At the DFT-r2SCAN level, RbKAgP (Amm2) shows a lattice parameter a of 6.019 Å, a unit cell dimension b of 10.11 Å and a unit-cell parameter c of 7.832 Å.
At the DFT-r2SCAN level, Ag at the Mn position in MnGaGe (P4/nmm) (1 in 8) shows a lattice parameter a of 4.092 Å, a unit-cell parameter c of 5.888 Å and a mean distance between the dopant and its 12 nearest neighbours of 2.776 Å.
According to DFT-r2SCAN, Cr substituting for Al in Ti4AlN3 (P63/mmc) (12.5% Cr) has a lattice parameter a of 2.978 Å, a unit-cell parameter c of 23.49 Å, a mean distance between the dopant and its 12 nearest neighbours of 2.912 Å and a ΔV_atom/V_atom of 0.162 %.
At the DFT-r2SCAN level, Zn at the Al position in B20 PdAl (1 in 16) shows a lattice parameter a of 4.865 Å, a mean distance between the dopant and its 7 nearest neighbours of 2.634 Å and a ΔV_atom/V_atom of 0.015 %.
At the DFT-r2SCAN level, Tl at the Ga position in La4Ga2Al (R-3m) (1 in 8) shows a lattice parameter a of 5.311 Å, a unit-cell parameter c of 25.86 Å, a mean distance between the dopant and its 11 nearest neighbours of 3.448 Å and a ΔV_atom/V_atom of 1.536 %.
At the DFT-r2SCAN level, Sn5Ge3Si6 (P1) shows a lattice parameter a of 4.163 Å, a unit cell dimension b of 7.177 Å and a unit-cell parameter c of 12.51 Å.
According to DFT-r2SCAN, GeSi11 (C222) has a lattice parameter a of 5.460 Å, a unit cell dimension b of 16.38 Å and a unit-cell parameter c of 5.461 Å.
According to DFT-PBEsol, Pt substituting for Pd (next to 6 Cd and 3 Gd) in GdPdCd (P31m) (1 in 9) has a lattice parameter a of 7.519 Å, a unit-cell parameter c of 3.918 Å, a mean distance between the dopant and its 9 nearest neighbours of 2.844 Å and a ΔV_atom/V_atom of 0.144 %.
At the DFT-r2SCAN level, NbCrPt6 (P4/mmm) shows a lattice parameter a of 3.945 Å and a unit-cell parameter c of 7.871 Å.
At the DFT-r2SCAN level, S at the P position in BaPdP (P213) (1 in 16) shows a lattice parameter a of 6.604 Å, a mean distance between the dopant and its 3 nearest neighbours of 2.489 Å and a ΔV_atom/V_atom of 0.164 %.
At the DFT-PBEsol level, Pb at the Ga position (next to 2 As and 2 P) in Ga2AlPAs2 (Imm2) (under -1% of biaxial strain in the (010) plane ({100} on the underlying tetragonal axes), 25% Pb) shows a lattice parameter a of 3.921 Å, a unit cell dimension b of 4.192 Å, a unit-cell parameter c of 16.57 Å, a mean distance between the dopant and its 4 nearest neighbours of 2.692 Å and a ΔV_atom/V_atom of 5.195 %.
According to DFT-r2SCAN, Mg at the Si position in davemaoite (calcium metasilicate) (Pm-3m) (1 in 8) has a lattice parameter a of 3.616 Å and a ΔV_atom/V_atom of 3.834 %.
According to rVV10, Cl at the S position (site 4 of 4) in V2TaMoS8 (P-6m2) (1 in 24) has a lattice parameter a of 3.251 Å, a unit-cell parameter c of 24.44 Å, a mean distance between the dopant and its 3 nearest neighbours of 2.554 Å and a ΔV_atom/V_atom of -0.175 %.
According to DFT-r2SCAN, La4BiAs2 (P21/m) has a lattice parameter a of 4.439 Å, a unit cell dimension b of 14.60 Å and a unit-cell parameter c of 7.521 Å.
According to DFT-HSE06, Se substituting for O (site 3 of 8) in BiTaO4 (P-1) (1 in 16) has a lattice parameter a of 5.745 Å, a unit cell dimension b of 7.955 Å, a unit-cell parameter c of 7.758 Å, a mean distance between the dopant and its 2 nearest neighbours of 2.569 Å and a ΔV_atom/V_atom of 5.881 %.
At the DFT-r2SCAN level, La3ZnN (R-3c) shows a lattice parameter a of 7.129 Å and a unit-cell parameter c of 17.62 Å.
At the DFT-r2SCAN level, Sr3Au2Rh2Ge4 (C2/m) shows a lattice parameter a of 6.127 Å, a unit cell dimension b of 25.65 Å and a unit-cell parameter c of 4.314 Å.
At the DFT-r2SCAN level, Bi at the Pb position in Sr4PbO5 (I4) (1 in 4) shows a lattice parameter a of 8.111 Å, a unit-cell parameter c of 5.277 Å, a mean separation between the doped site and its nearest neighbour (NN) of 2.267 Å and a ΔV_atom/V_atom of 0.176 %.
At the DFT-HSE06 level, SnGe2Si9 (R3) shows a lattice parameter a of 6.789 Å and a unit-cell parameter c of 19.43 Å.
According to DFT-r2SCAN, L12 Ni3In has a lattice parameter a of 3.699 Å. As measured, it has a = 3.75 Å (powder).
According to DFT-r2SCAN, Sc at the Hf position in ordered Hf1.5Zr0.5C (R-3m) (1 in 12) has a lattice parameter a of 6.600 Å, a unit-cell parameter c of 15.87 Å, a mean distance between the dopant and its 3 nearest neighbours of 2.301 Å and a ΔV_atom/V_atom of 0.389 %.
At the DFT-r2SCAN level, Ca at the Zr position (8-fold site) in Zr3GeO8 (I-42m) (1 in 6) shows a lattice parameter a of 5.072 Å, a unit-cell parameter c of 10.62 Å, a mean distance between the dopant and its 8 nearest neighbours of 2.377 Å and a ΔV_atom/V_atom of 3.501 %.
According to DFT-r2SCAN, Cu substituting for Si in Pt2Si (I4/mmm) (1 in 8) (remark: doubtful: the cell's symmetry or starting geometry may have kept it from a lower structure) has a lattice parameter a of 4.025 Å, a unit-cell parameter c of 5.692 Å and a ΔV_atom/V_atom of -0.522 %.
At the DFT-r2SCAN level, Mn at the Fe position in Sr3Fe3Si2SbO14 (P321) (1 in 6) (remark: not the ground state) shows a lattice parameter a of 8.273 Å, a unit-cell parameter c of 5.162 Å, a mean distance between the dopant and its 4 nearest neighbours of 1.941 Å and a ΔV_atom/V_atom of -0.578 %.